Relaxed structures from a DFT study of P on O's site in SrTiO3 (Pm-3m)

They can include metastable forms and reference structures, such as a clean host or a free molecule. Learned potentials proposed many of the starting structures, and made any amorphous part.

A periodic cell (O35PSr12Ti12, charge +7), relaxed in r2SCAN with forces of up to 0.26 eV/Å left:
60
Lattice="3.9067 7.8133 3.9067 3.9067 3.9067 -7.8133 -3.9067 7.8133 -3.9067" pbc="T T T"
Ti 1.929 9.677 -9.772
O 1.253 11.851 -9.388
O 1.911 9.724 -7.76
Sr 3.889 11.736 -7.762
O 2.053 13.901 -7.798
Sr 0.057 11.569 -7.216
O 4.449 5.744 -6.91
O 2.635 4.022 -6.239
Ti 1.722 6.064 -6.073
Ti -2.009 9.748 -6.063
O -1.889 7.865 -5.893
O 3.903 9.661 -5.853
Ti 5.807 9.78 -5.853
O 2.071 11.751 -5.861
O 3.916 13.803 -5.926
O 3.908 17.368 -5.858
P 3.887 4.804 -5.834
Ti 2.004 9.787 -5.803
O 5.749 11.729 -5.832
O 0.014 13.628 -5.787
Ti 1.989 13.69 -5.757
O 1.847 15.673 -5.756
O 1.872 7.815 -5.702
O 0.058 5.675 -5.608
O -0.111 9.829 -5.576
O 3.274 5.693 -4.736
Sr -0.012 7.828 -3.952
O 5.917 9.678 -3.958
Sr 3.903 11.714 -3.958
Sr 3.847 15.701 -3.962
O 2.019 2.128 -3.947
O -2.038 6.034 -3.889
O 2.04 9.881 -3.891
O 2.121 13.67 -3.872
O 5.682 13.853 -3.939
Sr 3.963 7.915 -3.818
Sr 0.131 11.775 -3.85
O -1.889 11.729 -2.176
O 2.086 7.809 -2.142
O -0.033 9.6 -2.116
O -0.001 13.684 -2.13
O -1.843 3.947 -2.048
O -0.028 6.076 -2.027
Ti 2.088 9.75 -2.004
Ti 5.952 9.662 -2.026
O 3.991 9.976 -1.968
O 1.838 3.982 -1.926
O 1.871 11.733 -1.872
Ti 1.916 13.606 -1.939
Ti 1.942 5.901 -1.76
Ti -1.725 9.99 -1.755
Sr -0.07 4.026 -0.122
Sr 3.896 7.812 -0.061
O 1.859 6.006 -0.001
O 1.952 9.695 -0.042
Sr 0.117 11.774 0.04
Sr 3.829 11.643 0.055
Ti 1.901 9.751 1.851
O 3.908 9.73 1.975
Sr 3.884 7.643 3.356

A periodic cell (O35PSr12Ti12, charge +6, atomic moments summing to 0.7 μB), relaxed in r2SCAN with forces of up to 0.12 eV/Å left:
60
Lattice="3.9067 7.8133 3.9067 3.9067 3.9067 -7.8133 -3.9067 7.8133 -3.9067" pbc="T T T"
P 0.256 12.645 -9.769
Ti 1.922 9.665 -9.744
O 1.515 11.79 -9.565
O 1.912 9.741 -7.793
O 2.041 13.842 -7.826
Sr -0.028 11.594 -7.312
O 4.616 5.783 -6.99
Ti -2.023 9.763 -6.056
O 2.826 4.121 -6.025
Ti 1.732 5.985 -5.901
O 3.911 9.671 -5.894
O 2.053 11.746 -5.888
O 5.745 11.736 -5.901
Ti 5.81 13.671 -5.894
O 3.918 13.821 -5.898
O 3.917 17.367 -5.852
O 1.97 7.776 -5.801
O -1.879 7.86 -5.826
Ti 1.945 9.788 -5.807
O 0.038 13.618 -5.836
Ti 1.97 13.675 -5.774
O 1.822 15.668 -5.832
O -0.02 9.787 -5.658
O 2.037 5.716 -3.974
Sr 3.891 11.725 -3.982
O 2.012 2.103 -3.943
Sr -0.034 3.923 -3.857
O -2.028 5.962 -3.901
Sr 0.04 7.774 -3.946
Sr 3.896 7.862 -3.869
O 2.082 9.829 -3.913
O 5.903 9.789 -3.939
Sr 0.084 11.819 -3.911
O 2.049 13.697 -3.909
O 5.804 13.69 -3.89
Sr 3.882 15.642 -3.919
O 0.05 9.606 -2.154
Ti 5.932 9.638 -2.059
O -1.811 11.766 -2.099
O 0.001 13.726 -2.128
O -1.828 3.923 -2.002
Ti 1.939 5.911 -1.977
O -0.025 6.04 -2.003
O 2.123 7.835 -2.042
Ti 2.111 9.813 -1.965
O 4.009 10.039 -1.948
O 1.847 11.74 -1.922
O 3.895 13.519 -1.9
Ti 1.886 13.648 -1.946
O 1.905 3.865 -1.774
Ti -1.608 10.042 -1.77
Sr -0.066 4.046 -0.111
O 1.894 5.959 -0.054
Sr 3.862 7.807 -0.092
Sr 0.021 7.811 0.01
O 1.946 9.76 -0.038
Sr 0.132 11.792 0.054
Ti 1.86 5.905 1.837
O 3.912 9.701 1.924
Sr 3.814 7.654 3.375

A periodic cell (O35PSr12Ti12, charge +7), relaxed in r2SCAN with forces of up to 0.40 eV/Å left:
60
Lattice="3.9067 7.8133 3.9067 3.9067 3.9067 -7.8133 -3.9067 7.8133 -3.9067" pbc="T T T"
O 1.235 12.368 -10.467
Ti 2.176 13.879 -9.48
O -1.836 9.862 -7.869
O 1.819 9.916 -7.823
O 2.299 13.685 -7.733
Sr -0.015 11.694 -7.473
O 2.934 5.765 -7.384
P 3.699 5.038 -6.273
Ti -1.979 9.758 -6.084
O 3.968 17.477 -5.987
O 1.749 7.873 -5.905
O 3.881 9.709 -5.925
Ti 1.892 9.852 -5.868
O 5.812 11.709 -5.869
O 1.95 15.672 -5.873
O 2.628 4.035 -5.831
O -1.854 7.836 -5.843
O 2.011 11.768 -5.823
Ti 1.998 13.687 -5.763
O -0.063 9.876 -5.654
Ti 1.647 6.126 -5.63
O 4.034 13.737 -5.594
O 3.899 6.012 -5.146
O 5.856 9.765 -3.96
Sr 3.905 11.659 -3.997
O -1.864 5.852 -3.936
O 1.586 5.875 -3.863
Sr -0.107 7.881 -3.866
O 2.055 9.787 -3.915
Sr 0.029 11.8 -3.929
O 1.893 13.735 -3.923
Sr 3.857 15.682 -3.938
Sr 3.915 7.99 -3.785
O 3.929 13.487 -2.239
O -0.039 9.686 -2.149
Ti 5.971 9.683 -2.062
O 0 13.531 -2.076
Ti -1.944 5.707 -1.963
O 3.913 5.878 -2.047
O 2.06 7.867 -1.952
Ti 2.052 9.785 -2.048
O 1.921 11.703 -1.953
Ti 1.949 13.579 -2.004
O -1.809 3.889 -1.858
O 1.858 3.917 -1.856
Ti 1.937 5.925 -1.919
O 3.992 9.93 -1.924
O -0.096 6.129 -1.841
Sr 0.005 15.264 -0.597
Sr -0.005 4.122 -0.078
Sr 3.914 7.788 -0.111
O 1.948 5.924 -0.023
O 1.858 9.798 0.003
Sr 3.877 11.68 0.004
Sr 0.127 11.76 0.022
Sr 0.063 7.798 0.057
O 1.912 3.854 1.755
Ti 1.975 9.714 1.792
Ti 1.869 5.841 1.869
O 3.945 9.667 1.888

A periodic cell (O77PSr26Ti26, charge +7), relaxed in r2SCAN with forces of up to 0.11 eV/Å left:
130
Lattice="11.72 3.9067 0 0 11.72 -3.9067 3.9067 0 11.72" pbc="T T T"
O 2.131 7.829 -2.038
Ti 1.933 9.624 -1.963
O 7.798 9.694 -1.985
Ti 9.758 9.736 -1.996
Ti 5.834 9.816 -1.985
O 3.844 10.039 -1.954
O 6.036 11.764 -2.03
O 11.721 13.419 -1.982
Ti 9.837 13.523 -1.977
O 5.732 7.856 -1.899
O 9.603 11.737 -1.89
O 7.873 13.946 -1.947
O 1.25 11.878 -1.609
Sr 7.804 3.86 -0.115
Sr 7.708 7.956 -0.125
Sr 11.684 8.003 -0.136
Sr 4.022 3.988 -0.044
O 6.02 5.822 0.018
O 1.922 5.98 -0.013
O 9.515 6.043 -0.032
Sr 3.911 7.836 -0.003
O 1.919 9.716 0.015
O 9.777 9.705 -0.015
O 5.841 9.84 -0.016
Sr 3.953 11.659 0.05
Sr 7.796 11.689 -0.016
Sr 11.719 11.704 0.013
O 9.817 13.816 -0.035
O 0.552 1.879 0.869
O 10.454 4.067 1.577
O 3.868 1.707 1.66
Ti 9.491 6.079 1.746
O 2.114 3.906 1.76
Ti 5.999 1.977 1.875
Ti 1.929 5.931 1.943
O 3.926 5.982 1.876
O 6.014 7.8 1.895
Ti 5.886 9.73 1.933
Ti 9.75 9.846 1.934
O 7.821 9.857 1.915
O 2.048 11.728 1.915
O 9.817 11.735 1.855
O 7.797 13.6 1.876
O 5.687 3.905 2.001
P 11.708 4.856 1.956
Ti 5.775 5.852 2
O 1.892 7.803 2.036
Ti 2.008 9.723 1.989
O 3.919 9.66 1.961
O 11.728 9.666 1.953
O 5.78 11.723 1.993
Ti 9.714 13.653 1.967
Ti 2.236 2.165 2.122
O 9.641 7.818 2.09
O 11.696 13.649 2.11
O 7.871 5.614 2.242
O 11.118 5.747 3.064
Sr 3.9 11.658 3.817
O 5.775 1.912 3.865
O 2.175 2.13 3.902
O 2.014 5.757 3.879
O 5.779 5.941 3.909
Sr 3.914 7.81 3.931
Sr 7.742 7.881 3.942
O 5.905 9.742 3.901
O 9.767 9.869 3.872
Sr 7.793 11.689 3.873
Sr 11.687 11.743 3.903
O 9.61 13.656 3.91
O 13.7 13.741 3.897
Sr 7.74 3.8 4.009
Sr 3.997 4.021 4.029
Sr 11.773 7.987 4.006
Sr 11.754 3.673 4.448
O 9.822 7.769 5.639
O 7.888 5.897 5.657
O 3.92 9.696 5.747
Ti 5.833 1.911 5.756
O 5.926 3.916 5.807
O 9.717 3.956 5.847
O 11.735 5.814 5.837
Ti 5.898 9.705 5.825
O 7.824 9.723 5.842
Ti 9.784 9.771 5.812
O 11.72 9.799 5.84
O 13.674 11.707 5.759
O 11.699 13.634 5.78
Ti 13.617 13.591 5.805
Ti 9.72 13.677 5.849
O 3.928 2.024 5.935
O 3.934 5.847 5.907
Ti 5.922 5.839 5.87
Ti 13.704 5.884 5.928
O 13.643 7.825 5.943
Ti 13.706 9.764 5.863
O 9.72 11.731 5.878
O 5.91 11.772 5.867
Ti 9.787 5.891 6.043
O 5.894 7.818 5.953
Sr 3.888 11.48 7.271
Sr 7.909 11.609 7.687
Sr 11.721 11.687 7.749
O 5.941 2.039 7.797
Sr 7.844 3.916 7.815
Sr 3.927 3.953 7.782
O 5.974 5.785 7.814
O 13.703 5.823 7.803
O 9.69 5.974 7.809
Sr 3.935 7.762 7.757
Sr 7.825 7.837 7.818
Sr 11.725 7.877 7.81
O 9.74 9.697 7.779
O 5.84 9.907 7.834
O 13.663 9.871 7.799
O 13.664 13.631 7.785
Sr 11.729 3.871 7.894
Ti 5.852 1.951 9.562
O 11.713 5.969 9.633
O 9.822 3.93 9.701
Ti 13.656 5.866 9.682
O 3.927 5.98 9.716
O 13.76 7.842 9.659
O 3.919 1.921 9.802
O 13.603 3.937 9.785
Ti 5.899 5.812 9.778
O 7.842 5.79 9.836
O 5.807 3.882 9.934
Ti 9.784 5.895 9.851
O 7.751 2.019 9.975
O 9.874 2.032 11.702

A periodic cell (O77PSr26Ti26, charge +6, atomic moments summing to 0.7 μB), relaxed in r2SCAN with forces of up to 0.11 eV/Å left:
130
Lattice="11.72 3.9067 0 0 11.72 -3.9067 3.9067 0 11.72" pbc="T T T"
O 2.143 7.802 -2.034
Ti 1.947 9.6 -1.976
O 7.801 9.638 -1.97
Ti 9.736 9.712 -1.991
Ti 5.851 9.813 -1.97
O 11.723 9.89 -1.968
O 6.085 11.752 -1.995
O 11.72 13.396 -1.991
Ti 9.829 13.506 -1.968
O 5.724 7.835 -1.928
O 3.857 10.014 -1.932
O 9.561 11.73 -1.935
O 7.892 14.002 -1.915
O 1.485 11.781 -1.768
Sr 7.782 3.897 -0.123
Sr 4.024 4.011 -0.08
Sr 7.733 7.865 -0.076
Sr 11.638 7.987 -0.104
O 5.887 5.835 -0.006
O 9.699 5.851 0.024
O 1.948 5.966 -0.007
Sr 3.917 7.822 -0.011
O 1.898 9.705 0.01
O 9.761 9.749 -0.01
O 5.858 9.805 -0.007
Sr 7.8 11.676 0.006
Sr 11.709 11.702 0.021
O 9.828 13.769 -0.024
Sr 3.949 11.648 0.058
O 0.672 1.907 0.871
O 3.951 1.699 1.675
O 2.202 3.937 1.786
O 10.628 4.123 1.793
Ti 6.026 1.993 1.886
Ti 1.916 5.945 1.948
O 3.903 6.015 1.941
Ti 9.502 5.992 1.94
O 5.994 7.797 1.921
O 11.733 9.638 1.947
O 3.912 9.664 1.946
Ti 5.866 9.724 1.942
O 7.829 9.806 1.945
Ti 9.742 9.826 1.938
O 2.02 11.715 1.916
O 9.828 11.709 1.908
O 7.798 13.59 1.857
O 5.654 3.896 1.989
P 11.955 4.842 1.985
O 7.779 5.628 1.998
Ti 5.752 5.854 1.96
O 1.86 7.805 2.022
O 9.732 7.775 1.973
Ti 1.971 9.74 1.963
O 5.802 11.707 1.991
Ti 9.695 13.657 1.989
Ti 2.338 2.208 2.122
O 11.695 13.67 2.095
O 9.884 5.724 3.798
Sr 3.884 11.657 3.829
O 5.769 1.909 3.87
O 2.139 2.099 3.885
O 1.969 5.773 3.896
O 5.843 5.912 3.912
Sr 3.907 7.819 3.929
O 5.887 9.74 3.91
O 9.77 9.785 3.885
Sr 7.791 11.667 3.878
Sr 11.671 11.725 3.902
O 9.584 13.61 3.929
O 13.709 13.686 3.897
Sr 7.789 3.895 3.995
Sr 3.998 4.043 4.038
Sr 7.762 7.848 3.956
Sr 11.691 7.896 4.007
Sr 11.671 3.719 4.401
Ti 5.832 1.921 5.747
O 5.916 3.9 5.812
O 11.755 5.815 5.819
O 7.847 5.887 5.803
O 9.806 7.791 5.768
O 3.912 9.696 5.779
Ti 5.879 9.705 5.837
O 7.815 9.713 5.838
Ti 13.67 9.746 5.847
Ti 9.769 9.769 5.835
O 11.713 9.775 5.85
O 13.668 11.699 5.827
O 11.696 13.613 5.763
Ti 13.597 13.598 5.793
O 3.925 1.994 5.939
O 9.718 3.892 5.939
O 3.916 5.841 5.877
Ti 5.879 5.84 5.873
Ti 9.773 5.88 5.877
O 5.875 7.805 5.947
O 13.65 7.81 5.918
O 9.716 11.71 5.882
O 5.9 11.758 5.898
Ti 9.71 13.674 5.852
Ti 13.687 5.876 5.972
Sr 3.834 11.487 7.307
Sr 7.897 11.592 7.705
Sr 11.714 11.677 7.743
O 5.972 2.016 7.805
Sr 3.898 3.927 7.799
Sr 7.846 3.94 7.786
O 5.882 5.764 7.825
O 13.67 5.846 7.824
O 9.782 5.922 7.779
Sr 3.915 7.746 7.754
Sr 7.849 7.79 7.786
Sr 11.698 7.825 7.812
O 9.738 9.726 7.802
O 13.668 9.803 7.813
O 5.844 9.866 7.832
O 9.922 13.719 7.802
O 13.646 13.714 7.814
Sr 11.7 3.901 7.88
Ti 5.854 1.943 9.57
O 9.814 3.902 9.709
O 13.606 3.904 9.727
O 7.822 5.762 9.749
O 11.721 5.949 9.743
O 13.765 7.813 9.738
O 3.931 1.892 9.776
Ti 5.864 5.796 9.776
Ti 13.656 5.844 9.792
Ti 9.755 5.903 9.759
O 7.749 2.001 10.023
O 5.784 3.865 9.952

A periodic cell (O77PSr26Ti26, charge +7), relaxed in r2SCAN:
130
Lattice="11.72 3.9067 0 0 11.72 -3.9067 3.9067 0 11.72" pbc="T T T"
O 5.767 7.834 -1.964
Ti 1.964 9.57 -1.995
O 7.821 9.684 -1.994
Ti 9.765 9.701 -1.964
Ti 5.853 9.8 -1.975
O 3.857 10.01 -1.953
O 9.662 11.732 -1.985
Ti 9.831 13.533 -1.992
O 11.757 13.527 -2.041
O 2.12 7.795 -1.938
O 11.731 9.868 -1.899
O 6.031 11.751 -1.935
O 7.868 13.917 -1.892
Sr 7.765 3.799 -0.134
Sr 7.718 7.906 -0.052
Sr 11.712 8.087 -0.052
O 1.898 9.94 -0.064
Sr 3.984 3.971 -0.046
O 2.027 5.891 0.004
O 5.722 5.882 -0.002
Sr 3.932 7.806 0.01
O 5.87 9.764 -0.01
O 9.75 9.818 -0.003
Sr 4.018 11.624 0.049
Sr 7.816 11.702 -0.021
Sr 11.706 11.731 0
O 9.843 13.735 -0.039
O 10.731 5.806 0.372
O 1.217 0.718 1.164
P 11.514 5.122 1.497
O 3.871 1.728 1.661
O 7.805 5.601 1.654
O 2.078 3.869 1.793
O 7.802 13.624 1.813
Ti 5.974 1.963 1.885
Ti 1.929 5.956 1.943
O 1.88 7.826 1.883
O 9.524 7.841 1.91
O 3.902 9.693 1.92
Ti 5.878 9.728 1.936
O 11.722 9.671 1.929
Ti 1.95 9.78 1.929
Ti 9.73 9.866 1.942
O 9.828 11.739 1.943
Ti 9.715 13.693 1.929
O 5.686 3.89 1.964
O 10.486 4.091 1.98
Ti 5.779 5.839 1.961
O 3.909 5.95 2.049
O 5.993 7.796 1.958
O 7.811 9.888 1.953
O 5.79 11.723 1.96
O 11.71 13.695 2.015
Ti 2.232 2.145 2.187
Ti 9.412 6.092 2.191
O 11.735 6.117 2.605
Sr 3.914 11.616 3.803
O 2.319 1.869 3.938
O 5.697 1.955 3.888
O 6.019 5.858 3.904
O 9.383 5.871 3.95
Sr 3.92 7.81 3.908
O 5.88 9.762 3.894
O 9.789 9.772 3.893
O 13.638 9.757 3.889
Sr 7.809 11.692 3.856
Sr 11.67 11.736 3.877
O 13.678 13.632 3.874
O 9.61 13.671 3.913
Sr 7.744 3.858 3.982
Sr 4.011 4.037 4.008
Sr 7.741 7.924 4.013
Sr 11.694 8.033 4.067
Sr 11.706 3.8 4.214
O 11.743 5.864 5.659
O 3.909 9.614 5.721
Ti 5.822 1.917 5.761
O 5.884 3.905 5.842
O 3.926 5.869 5.802
O 13.671 7.801 5.817
Ti 5.908 9.681 5.813
O 7.821 9.734 5.826
O 9.709 11.725 5.845
O 11.69 13.612 5.754
Ti 13.573 13.56 5.763
Ti 9.692 13.662 5.835
O 1.978 0.015 5.926
O 9.759 3.918 5.878
Ti 5.925 5.83 5.885
Ti 13.687 5.876 5.887
O 5.906 7.79 5.893
O 9.793 7.815 5.867
Ti 9.775 9.793 5.859
O 11.718 9.791 5.912
Ti 13.703 9.752 5.855
O 5.897 11.731 5.879
O 13.65 11.688 5.889
Ti 9.784 5.894 5.963
O 3.91 1.986 6.087
O 7.835 5.869 6.082
Sr 3.854 11.289 7.251
Sr 7.862 11.62 7.705
O 6.054 1.994 7.789
Sr 11.684 3.848 7.827
Sr 3.925 3.934 7.787
Sr 7.855 3.918 7.79
O 9.981 5.878 7.835
O 13.482 5.93 7.825
Sr 3.921 7.704 7.761
Sr 7.856 7.796 7.819
Sr 11.685 7.876 7.817
O 13.735 9.695 7.822
O 5.876 9.788 7.805
O 9.727 9.787 7.812
Sr 11.715 11.677 7.771
O 9.901 13.671 7.808
O 13.62 13.717 7.798
O 5.771 5.79 7.851
Ti 5.855 1.909 9.542
O 3.929 1.851 9.626
Ti 13.68 5.836 9.613
O 13.615 3.915 9.74
O 7.832 5.764 9.656
O 9.82 3.909 9.76
Ti 5.895 5.761 9.766
Ti 9.785 5.872 9.814
O 5.78 3.84 9.942
O 13.776 7.775 9.902
O 7.751 1.992 10.009
O 11.798 5.918 10.039

A periodic cell (O35PSr12Ti12, charge +7), relaxed in HSE06 with forces of up to 0.15 eV/Å left:
60
Lattice="3.9067 7.8133 3.9067 3.9067 3.9067 -7.8133 -3.9067 7.8133 -3.9067" pbc="T T T"
Ti 1.929 9.657 -9.777
O 1.257 11.86 -9.375
O 1.914 9.723 -7.756
Sr 3.889 11.734 -7.763
O 2.061 13.896 -7.788
Sr 0.048 11.584 -7.212
O 4.476 5.749 -6.904
O 2.635 4.034 -6.256
Ti 1.706 6.08 -6.093
Ti -2.005 9.75 -6.087
O -1.895 7.881 -5.9
O 2.056 11.748 -5.853
O 3.923 13.777 -5.917
O 3.906 17.359 -5.867
P 3.89 4.806 -5.838
O 3.905 9.678 -5.847
Ti 2.011 9.781 -5.81
Ti 5.797 9.77 -5.835
O 5.769 11.721 -5.833
O 0.02 13.635 -5.782
O 1.855 15.675 -5.76
O 1.855 7.819 -5.715
Ti 1.991 13.677 -5.744
O 0.063 5.69 -5.623
O -0.115 9.833 -5.595
O 3.256 5.7 -4.752
O 2.017 2.125 -3.95
Sr -0.011 7.835 -3.952
O 5.905 9.686 -3.956
Sr 3.891 11.717 -3.956
Sr 3.847 15.7 -3.968
O -2.035 6.022 -3.89
O 2.036 9.864 -3.892
O 2.108 13.67 -3.878
O 5.686 13.865 -3.941
Sr 3.957 7.905 -3.811
Sr 0.117 11.762 -3.845
O -1.842 3.954 -2.052
O 2.085 7.814 -2.117
O -0.047 9.611 -2.115
O -1.879 11.733 -2.142
O 0.012 13.68 -2.107
O -0.033 6.072 -2.01
Ti 5.968 9.634 -2.031
Ti 2.1 9.747 -2.013
O 3.977 9.951 -1.968
O 1.834 4.004 -1.941
O 1.883 11.742 -1.885
Ti 1.905 13.6 -1.939
Ti 1.937 5.903 -1.735
Ti -1.711 10.004 -1.727
Sr -0.068 4.022 -0.122
Sr 3.9 7.802 -0.06
O 1.864 5.989 0.005
O 1.949 9.712 -0.036
Sr 3.828 11.656 0.044
Sr 0.118 11.759 0.039
Ti 1.892 9.735 1.839
O 3.914 9.741 1.958
Sr 3.9 7.657 3.349

A periodic cell (O35PSr12Ti12, charge +6, net moment 1 μB), relaxed in HSE06:
60
Lattice="3.9067 7.8133 3.9067 3.9067 3.9067 -7.8133 -3.9067 7.8133 -3.9067" pbc="T T T"
Ti 1.914 9.644 -9.731
P 0.274 12.635 -9.746
O 1.532 11.778 -9.601
O 1.916 9.739 -7.8
O 2.06 13.826 -7.835
Sr -0.037 11.595 -7.306
O 4.611 5.816 -6.929
Ti -2.039 9.757 -6.077
O 2.828 4.152 -6.009
Ti 1.718 6.004 -5.91
O 3.927 9.683 -5.9
O 2.042 11.74 -5.883
O 5.765 11.737 -5.909
Ti 5.793 13.661 -5.891
O 3.925 13.8 -5.893
O 3.913 17.363 -5.857
O 1.968 7.774 -5.814
O -1.883 7.871 -5.819
Ti 1.933 9.787 -5.796
O 0.044 13.62 -5.848
Ti 1.963 13.66 -5.765
O 1.836 15.664 -5.848
O -0.004 9.785 -5.678
O 2.02 5.745 -3.972
Sr 3.883 11.718 -3.983
O 2.005 2.086 -3.942
Sr -0.04 3.927 -3.857
O -2.015 5.936 -3.909
Sr 0.032 7.778 -3.938
Sr 3.882 7.86 -3.862
O 2.089 9.809 -3.923
O 5.893 9.806 -3.921
Sr 0.079 11.832 -3.915
O 2.035 13.703 -3.925
O 5.798 13.689 -3.893
Sr 3.873 15.639 -3.921
O 0.042 9.629 -2.163
Ti 5.937 9.611 -2.071
O -1.78 11.78 -2.063
O 0.022 13.734 -2.109
O -1.841 3.924 -1.996
Ti 1.932 5.922 -1.99
O -0.024 6.022 -1.994
O 2.106 7.826 -2.029
Ti 2.117 9.822 -1.959
O 3.993 10.003 -1.945
O 1.867 11.743 -1.946
O 3.901 13.546 -1.919
Ti 1.874 13.65 -1.934
O 1.912 3.856 -1.793
Ti -1.593 10.065 -1.754
Sr -0.064 4.047 -0.121
Sr 3.855 7.8 -0.092
O 1.908 5.942 -0.046
Sr 0.023 7.805 0.007
O 1.938 9.774 -0.044
Sr 0.147 11.793 0.057
Ti 1.851 5.91 1.826
O 3.916 9.708 1.923
Sr 3.815 7.663 3.382

A periodic cell (O35PSr12Ti12, charge +7), relaxed in DD-RSH-CAM with forces of up to 0.11 eV/Å left:
60
Lattice="3.9067 7.8133 3.9067 3.9067 3.9067 -7.8133 -3.9067 7.8133 -3.9067" pbc="T T T"
Ti 1.927 9.652 -9.776
Ti 2.192 13.916 -9.521
O 1.238 11.871 -9.364
O 1.917 9.726 -7.757
Sr 3.898 11.727 -7.752
O 2.061 13.881 -7.772
Sr 0.048 11.598 -7.208
O 4.498 5.754 -6.892
O 2.653 4.05 -6.275
Ti 1.707 6.087 -6.106
Ti -2.004 9.75 -6.109
O -1.907 7.885 -5.914
O 3.924 13.763 -5.907
O 3.908 17.357 -5.877
P 3.891 4.818 -5.846
O 3.902 9.687 -5.84
Ti 2.012 9.78 -5.813
Ti 5.796 9.769 -5.828
O 2.046 11.743 -5.841
O 5.782 11.723 -5.838
O 0.014 13.638 -5.775
O 1.869 15.669 -5.765
O 1.846 7.823 -5.735
Ti 1.996 13.677 -5.742
O 0.065 5.7 -5.648
O -0.128 9.842 -5.61
O 3.253 5.713 -4.78
O 2.016 2.121 -3.968
Sr -0.015 7.847 -3.953
Sr 3.885 11.707 -3.962
Sr 3.846 15.702 -3.976
O -2.022 6.012 -3.891
O 5.898 9.695 -3.948
O 2.025 9.844 -3.89
O 2.098 13.668 -3.877
O 5.699 13.873 -3.949
Sr 3.95 7.899 -3.795
Sr 0.124 11.767 -3.84
O -1.851 3.954 -2.052
O 2.074 7.806 -2.094
O -0.057 9.624 -2.102
O -1.875 11.738 -2.098
O 0.018 13.678 -2.088
O 1.835 4.009 -1.955
O -0.034 6.064 -1.995
Ti 5.971 9.626 -2.035
Ti 2.099 9.745 -2.008
O 3.97 9.927 -1.972
O 1.895 11.739 -1.894
Ti 1.907 13.6 -1.944
Ti 1.933 5.899 -1.716
Sr -0.067 4.014 -0.134
Sr 3.897 7.793 -0.065
O 1.867 5.966 0.023
O 1.948 9.723 -0.033
Sr 3.821 11.654 0.036
Sr 0.128 11.761 0.039
Ti 1.893 9.732 1.839
O 3.921 9.743 1.944
Sr 3.907 7.665 3.345

A periodic cell (O35PSr12Ti12, charge +6, net moment 1 μB), relaxed in DD-RSH-CAM with forces of up to 0.17 eV/Å left:
60
Lattice="3.9067 7.8133 3.9067 3.9067 3.9067 -7.8133 -3.9067 7.8133 -3.9067" pbc="T T T"
Ti 1.913 9.641 -9.733
P 0.293 12.633 -9.743
O 1.53 11.767 -9.605
O 1.918 9.736 -7.803
O 2.07 13.821 -7.823
Sr -0.041 11.597 -7.306
O 4.633 5.821 -6.899
Ti -2.037 9.753 -6.096
O 2.845 4.187 -6.008
Ti 1.713 6.014 -5.91
O 3.927 9.695 -5.898
O 2.027 11.735 -5.881
O 5.778 11.735 -5.909
O 0.037 13.62 -5.853
Ti 5.797 13.661 -5.894
O 3.924 13.779 -5.883
O 3.91 17.366 -5.863
O 1.964 7.78 -5.82
O -1.896 7.872 -5.83
Ti 1.941 9.785 -5.804
Ti 1.969 13.658 -5.768
O 1.847 15.651 -5.849
O -0.01 9.785 -5.698
O 2 2.078 -3.957
O 1.997 5.768 -3.974
Sr 3.878 11.715 -3.988
Sr -0.049 3.928 -3.861
O -2.01 5.928 -3.91
Sr 0.036 7.785 -3.934
O 2.077 9.804 -3.923
O 5.892 9.812 -3.917
Sr 0.083 11.838 -3.917
O 2.021 13.695 -3.926
O 5.802 13.696 -3.891
Sr 3.875 15.635 -3.928
Sr 3.868 7.867 -3.848
O 0.043 9.647 -2.149
Ti 5.934 9.594 -2.07
O 0.022 13.733 -2.099
O -1.853 3.92 -1.994
Ti 1.929 5.92 -1.985
O -0.031 6.011 -1.988
O 2.089 7.825 -2.02
Ti 2.109 9.822 -1.963
O 3.989 9.973 -1.955
O -1.776 11.79 -2.042
O 1.881 11.743 -1.948
O 3.896 13.564 -1.93
Ti 1.879 13.651 -1.942
O 1.908 3.854 -1.819
Ti -1.588 10.083 -1.735
Sr -0.061 4.043 -0.126
Sr 3.848 7.791 -0.096
O 1.909 5.931 -0.044
Sr 0.032 7.798 0.015
O 1.942 9.778 -0.04
Sr 0.161 11.797 0.059
Ti 1.86 5.911 1.835
O 3.919 9.71 1.924
Sr 3.821 7.665 3.382

A periodic cell (O35PSr12Ti12, charge +6, atomic moments summing to 0.7 μB), relaxed in r2SCAN:
60
Lattice="3.9067 7.8133 3.9067 3.9067 3.9067 -7.8133 -3.9067 7.8133 -3.9067" pbc="T T T"
Ti 1.921 9.665 -9.742
P 0.244 12.625 -9.742
O 1.525 11.782 -9.637
O 1.906 9.76 -7.8
O 2.048 13.803 -7.837
Sr -0.025 11.588 -7.299
O 4.553 5.822 -6.926
Ti -2.022 9.762 -6.053
O 2.809 4.112 -6.009
Ti 1.73 5.985 -5.912
O 3.918 9.678 -5.903
O 2.049 11.743 -5.874
O 5.754 11.739 -5.914
Ti 5.81 13.673 -5.892
O 3.918 13.816 -5.897
O 1.822 15.667 -5.854
O 3.916 17.369 -5.856
O 1.976 7.775 -5.821
O -1.872 7.862 -5.805
Ti 1.948 9.788 -5.798
O 0.039 13.622 -5.848
Ti 1.97 13.676 -5.776
O -0.012 9.78 -5.652
O 2.036 5.725 -3.975
Sr 3.887 11.726 -3.981
O 2.016 2.092 -3.94
Sr -0.036 3.926 -3.853
O -2.016 5.943 -3.909
Sr 0.047 7.765 -3.947
Sr 3.897 7.862 -3.875
O 2.097 9.807 -3.917
O 5.89 9.812 -3.934
Sr 0.084 11.829 -3.911
O 2.041 13.715 -3.914
O 5.799 13.672 -3.897
Sr 3.88 15.644 -3.923
O 0.049 9.608 -2.182
Ti 5.933 9.642 -2.059
O -1.798 11.77 -2.071
O 0.005 13.729 -2.116
O -1.828 3.921 -1.994
Ti 1.946 5.917 -1.982
O -0.024 6.035 -2
O 2.119 7.831 -2.034
Ti 2.107 9.819 -1.962
O 4.005 10.033 -1.938
O 1.85 11.739 -1.942
O 3.895 13.52 -1.91
Ti 1.885 13.655 -1.941
O 1.911 3.858 -1.771
Ti -1.605 10.039 -1.777
Sr -0.066 4.062 -0.114
O 1.907 5.945 -0.05
Sr 3.866 7.809 -0.086
Sr 0.021 7.812 0.008
O 1.937 9.77 -0.042
Sr 0.127 11.792 0.053
Ti 1.868 5.911 1.837
O 3.918 9.706 1.933
Sr 3.814 7.66 3.385
